First-principles data

## NaCl-type cerium monosulfide
DFT (PBEsol) results
spin moment of cerium: 0.00 Bohr magnetons
experiment: ordered moment = 0.57 μB (for Ce)

## tetragonal CsPb2Br5
r2SCAN meta-GGA results
elastic stiffness coefficient c33: 15.2 GPa
elastic stiffness coefficient c44: 8.6 GPa
elastic stiffness coefficient c66: 15.5 GPa